When GeSe (Pnma) is measured, the band gap is 1.2 eV (optical). DFT-LDA gives alpha-germanium selenide a computed E_gap of 0.56 eV.
Experimentally, HfO2 (phase not stated) has an electron affinity of 2.7 eV. DFT (PBE) predicts that the (001) surface of monoclinic hafnia [P21/c, No. 14] (t_film = 7.8 Å) has a CBM depth below vacuum of 3.05 eV.
RPBE gives SnBiSbTe4 [P2, No. 3] a computed E_gap of 0.00 eV.
DFT (PBEsol) predicts that S incorporated on the N sublattice (S_{N}) in a sheet of titanium nitride iodide (1/8 substitution) (remark: doubtful) has a vacuum work function of 4.84 eV.
HSE06 hybrid DFT gives the (11-20) surface of LiCuClBr [P3m1] (3.9 Å film) a CBM depth below vacuum of 2.17 eV.
DFT (PBEsol) gives the (110) surface of zinc blende gallium nitride (t_film = 9.5 Å) a specific surface energy of 1.94 J m⁻².
rev-vdW-DF2 predicts that Ga incorporated on the Ge sublattice (Ga_{Ge}) in ordered Ge0.5Si0.5C [P-6m2, No. 187] (1/9 substitution) has a computed largest eigenvalue gap in the neighborhood of the Fermi level of 1.288 eV and a computed energy gap between occupied and unoccupied states of 0.000 eV.
r2SCAN meta-GGA gives S incorporated on the C sublattice (S_{C}) in Hf2TiCN2 [P3m1, No. 156] (1/4 substitution) an a-axis lattice constant of 3.213 Å, a c lattice constant of 7.767 Å, an average distance from the impurity site to the 6 nearest atoms of 2.411 Å and a volumetric strain based on volume per atom of 3.407 %.